Calculated properties

When epsilon-Fe$_3$Ge (+−+− spin arrangement) is calculated with r2SCAN, the net moment is 0.0 μB/atom. In the lab, Fe3Ge (P63/mmc) shows a net moment of 1.64 μB/atom (give or take 0.09, at 5 K, by vibrating-sample magnetometry, on a polycrystal).
When Li$_6$NiOF$_6$ (I4/mmm) is calculated with PBE+U, the net moment is 0.0 μB/atom.
When Nb2Co8NiGa (P3m1) is calculated with r2SCAN, the net moment is 0.9 μB/atom.
We ran r2SCAN on ErAgTe$_2$ (P$\bar{4}$2$_1$m) (at a pressure of 2 GPa) and found that its net moment is 0.7 μB/atom.
When TiFe$_2$In (P4/mmm) is calculated with LDA (VWN), the net moment is 0.2 μB/atom.
We ran HSE06 on LaNi$_7$O$_{12}$ (Im$\bar{3}$) (at a pressure of 6 GPa) and found that its net moment is 0.3 μB/atom.
We ran PBEsol on MnNi (P4/mmm) (fixed MnPd cell) and found that its net moment is 0.0 μB/atom.
We ran r2SCAN on Cu$_2$MnTiS$_4$ (Fmm2) (fixed Cu$_2$MnZrS$_4$ cell) and found that its net moment is 0.0 μB/atom.
We ran optB88-vdW on Cu2TiO4 (Fd-3m) (on the lattice of Fe2TiO4) (remark: doubtful: the run may have ended in a false, metastable or unconverged electronic or spin state) and found that its net moment is 0.0 μB/atom.
When MnRh$_2$Ga (Fm$\bar{3}$m) (collinear uudd ordering) is calculated with N12, the net moment is 0.0 μB/atom.
When FeGaO$_4$ (I4$_1$md) ((001)-plane biaxial strain: -0.8%) is calculated with r2SCAN, the net moment is 0.0 μB/atom.
When FrCsMnF5 (Pmmm) is calculated with r2SCAN, the net moment is 0.0 μB/atom.
When LaGdBiO$_2$ (P4/mmm) is calculated with PBEsol, the net moment is 1.4 μB/atom.
We ran PBEsol+SOC on GdNb$_2$Al$_4$ (I4/mmm) and found that its net moment is 1.0 μB/atom.
We ran PBEsol on Fe2PtAu3Ir2 (Pmmm) (-0.8% biaxial strain in the (010) plane) and found that its net moment is 1.0 μB/atom.
When Ba3Ta2CrO9 (P-3m1) (-1% uniaxial strain along [0001]) is calculated with r2SCAN-L, the net moment is 0.1 μB/atom.